r2SCAN+rVV10 run on zinc-blende GaAs in F-43m finished: compression modulus = 75 GPa [experiment: bulk modulus = 78.4 GPa (zincblende)]
optB88-vdW run on thenardite-type Cd2SiO4 finished: formation energy per atom = -2.02 eV per atom
LAK run on B2 CoHf finished: atomic volume = 16.8 A^3/atom [experiment: volume = 15.84 Å³/atom (diffraction)]
MS2 run on W10O29 in P2/m finished: lattice parameter a = 12.137 Å, unit cell dimension b = 3.774 Å, cell parameter along the c axis = 23.603 Å, lattice parameter β = 94.91 deg [experiment: a = 12.08, b = 3.782, c = 23.62 Å (polycrystal, powder X-ray diffraction, on the paper's own axes)]
G₀W₀@HSE06 run on marcasite-type OsSb2, based on the r2SCAN crystal structure finished: calculated smallest direct band-gap energy Eg,dir = 1.25 eV
PBE0 run on orthorhombic CrAg2O4 finished: formation energy per atom = -0.90 eV per atom [experiment: formation enthalpy = -731.74 kJ/mol (298 K)]
BLYP run on Gd2Ba3P4S16 in Pbcn finished: formation energy per atom = -1.20 eV per atom
DFT (r2SCAN) run on marcasite-type FeSe2 in Pnnm finished: rigidity modulus μ of the isotropic aggregate = 102 GPa, isotropic Young's modulus = 240 GPa, isotropic Poisson's ratio = 0.180, C11 = 248 GPa, C12 = 41.9 GPa, C13 = 81.3 GPa
DFT (PBEsol) run on CdMoTeO6 in P-421m finished: atomic volume = 13.9 A^3/atom [experiment: volume = 14.05 Å³/atom (diffraction)]
OFR2 run on Nb5Si3 in I4/mcm finished: formation energy per atom = -0.69 eV per atom [experiment: formation enthalpy = -0.585 eV/atom (298 K)]
vdW-DF3-opt2 run on KLuW2O8 in C2/c finished: longitudinal sound speed = 4.54 km/s, transverse sound velocity vt = 2.29 km/s, Debye temperature = 319 K [experiment: Debye temperature = 303 K (calorimetric, T^3 term of the low-temperature heat capacity)]
hybrid DFT (HSE06) run on K2Sn2S5 in C2/c, on the r2SCAN+rVV10 structure finished: calculated VBM–CBM gap = 2.41 eV [experiment: band gap = 2.36 eV (monoclinic)]
BEEF-vdW run on ZnSeO3 in Pbca finished: formation energy per atom = -1.07 eV per atom [experiment: ZnSeO3 (α): formation enthalpy = -636.8 kJ/mol (298 K, approximate, derived from dissolution enthalpy, acid solution calorimetry)]
HSE06, corrected for spin-orbit coupling run on Cs2HgCl4 in Pnma finished: calculated smallest direct band-gap energy Eg,dir = 4.41 eV
PBE0 run on Ti5Sr2Ba3O15 in C2/m finished: formation energy per atom = -3.26 eV per atom
BEEF-vdW run on D022 Al3V finished: magnetic moment per atom = 0.00 μB/atom